Calculations on the indium vanadium nitride In3V3N8 (space group P-6, hexagonal) ((0001) plane strained biaxially by -1.6%) with PET-OMat-S+D3(BJ) (machine-learned potential) yield a V/N of 14.5 Å³/atom. With PET-OMat-S (machine-learned potential), we obtain for LaSi2NbO8 (space group I-4m2) a V/N of 12.2 Å³/atom. Calculations on the scandium aluminum nitride Sc2AlN3 (space group Immm, orthorhombic) with PBEsol (remark: without LO-TO splitting) yield a top zone-centre optical mode of 624 cm-1. Calculations on WSO6 (space group P4/mmm) with MACE-MPA-0 (machine-learned potential) (remark: without LO-TO splitting) yield a top zone-centre optical mode of 869 cm-1. Calculations on the Ga-Al-Bi compound GaAlBi2 (space group P3m1, trigonal) with PET-OMat-S (machine-learned potential) yield a formation energy of 0.08 eV/atom. Calculations on the Au-Ag compound Au7Ag (space group Pmmm, orthorhombic) (+0.75% strain applied along the [001] axis) with EAM (force field) yield a strain energy of 0.133 meV atom⁻¹ and a uniaxial tensile stress (negative in compression) of 0.340 GPa. Calculations on O6SiSn2Zr (space group Amm2, orthorhombic) with PBE yield a hole effective mass (harmonic mean over directions) of 0.495 m0. Calculations on As3Ga4In4P5 (space group Cm, monoclinic) (+0.8% strain applied along the [010] axis) with SevenNet-l3i5 (machine-learned potential) yield a V/N of 24.7 Å³/atom. Calculations on the manganese iodide MnI2 (space group C2/m, monoclinic) (+2.4% strain applied along the [010] axis) with rev-vdW-DF2 yield an a of 7.063 Å, a b of 4.181 Å, a cell parameter along the c axis of 6.708 Å, a density of 5.176 g/cm^3, a mean nearest-neighbour (NN) spacing of 2.879 Å and a minimum first-shell coordination distance d_min of Mn of 2.879 Å. Measurements on unstrained MnI2 (CdI2 type, P-3m1) find a density of 5.01 g/cm³ (from X-ray lattice parameters, X-ray diffraction). With MACE-MPA-0 (machine-learned potential), we obtain for HfZr3N4 (space group Pm-3m) a V/N of 12.1 Å³/atom. With PET-OMAD-S (machine-learned potential), we obtain for the Y-Pb compound Y5Pb3 (space group P63/mcm, hexagonal) ((10-10) plane strained biaxially by +3%) a strain energy of 16.71 meV atom⁻¹ and an average in-plane stress (tensile positive) of 2.997 GPa. With WC, we obtain for B2MgO6Sr2 (space group C2/m, monoclinic) ((010) plane strained biaxially by -1.5%) a computed lowest direct bandgap of 4.631 eV. In experiments on unstrained B2MgO6Sr2 (C2/m), the optical gap is 7.21 eV (single crystal, UV cut-off edge in transmission). Calculations on CoSb2O6 (space group P42/mnm) with PBE+U yield a magnetic moment per atom of 0.33 μB/atom. Calculations on the scandium zinc thallium carbide ScZnTlC2 (space group P-4m2, tetragonal) with LDA (VWN) (remark: doubtful) yield a mean density of states in a window of roughly ±0.2 eV centred on E_F of 0.246 states/eV per atom. Calculations on the lithium zinc nitride LiZnN (space group F-43m, cubic) ((110) plane strained biaxially by +1.6%) with PW91 (remark: without LO-TO splitting) yield a top zone-centre optical mode of 461 cm-1. With MACE-MPA-0 (machine-learned potential), we obtain for the manganese boride MnB2 (space group P6/mmm, hexagonal) ((11-20) plane strained biaxially by -1.2%) (remark: not the ground state; without LO-TO splitting) a top zone-centre optical mode of 895 cm-1. With r2SCAN, we obtain for the cesium zinc chloride Cs3ZnCl5 (space group I4/mcm, tetragonal) a computed VBM–CBM gap of 5.08 eV. Calculations on FPTa (space group P3m1, trigonal) with LDA yield a V/N of 15.4 Å³/atom. With LDA, we obtain for MgZn2-type Fe2Sc ((10-10) plane strained biaxially by -1%) a mean density of states in a window of roughly ±0.4 eV centred on E_F of 0.903 states/eV per atom, a spin polarization near the Fermi level of 2.79 % and a highest spin moment of any atom of 1.619 Bohr magnetons. With PBEsol, we obtain for the Pd-Au compound PdAu (space group R-3m, rhombohedral) ((0001) plane strained biaxially by +1%) a V/N of 15.9 Å³/atom. With MACE-MPA-0 (machine-learned potential), we obtain for Pb3ZrHf2O9 (space group Cmm2) a formation energy of -2.68 eV/atom. With r2SCAN, we obtain for the chromium telluride Cr2Te3 (space group R-3, rhombohedral) a magnetic moment per atom of 1.21 μB/atom. In experiments on CrTe1.5 (alloy, P-31c), the saturation moment per atom is 0.72 μB (5 K, magnetisation isotherm). With PBEsol, we obtain for Cd5SeTe4 (space group I4/mmm, tetragonal) (-2% strain applied along the [110] axis) an average transverse strain of 0.512 %. With revTPSS, we obtain for the In-Al-Bi compound InAlBi2 (space group Pmmm, orthorhombic) a mean density of states in a window of roughly ±0.2 eV centred on E_F of 0.443 states/eV per atom and a Fermi velocity averaged over the Fermi surface of 9.771 10⁵ m/s.